Calculated properties

monoclinic Hf2ZrCN2 [Pm, #6] by PBEsol → V/N 11.8 Å³ per atom
rocksalt InN [Fm-3m, #225] by PBE → V/N 13.1 Å³ per atom; vs observed: InN (P63mc): volume 15.39 Å³/atom (diffraction)
cubic KLaHf2O6 [Fm-3m, #225], at 3 GPa by PBE → V/N 13.8 Å³ per atom
trigonal CdGeN2 [P3m1, #156], +2% biaxial strain in the (0001) plane by LDA → V/N 13.6 Å³ per atom